Computed values

1. cubic CdSe [No. 216], biaxial ε∥ = -3%, (111) plane: GGA-PBEsol theoretical band gap 0.4 eV [measured: unstrained CdSe (sphalerite, F-43m): band gap 1.7 eV (300 K, direct)]
2. monoclinic CaO2 [No. 15]: MS2 theoretical band gap 3.9 eV
3. Ta3ZrW2 [P4/mmm], +3% uniaxial strain along [001]: HSE06 theoretical band gap 0.0 eV
4. tetragonal AlAs3B2 [No. 119], under 5 GPa: r²SCAN+D3(BJ) theoretical band gap 0.8 eV
5. Rb2PdCuCl6 [Fm-3m]: HSE06 theoretical band gap 0.0 eV
6. alpha-SnS [Pnma], -2% biaxial strain in the (100) plane: SCAN+rVV10 theoretical band gap 0.8 eV [measured: unstrained SnS (alpha-SnS, orthorhombic Pnma): band gap 1.05 eV]
7. orthorhombic AuCa2Cu [No. 38]: r²SCAN theoretical band gap 0.0 eV
8. rhombohedral As2In7Sb5 [No. 160], ε_[11-20] = +1.5%, uniaxial: optPBE-vdW theoretical band gap 0.0 eV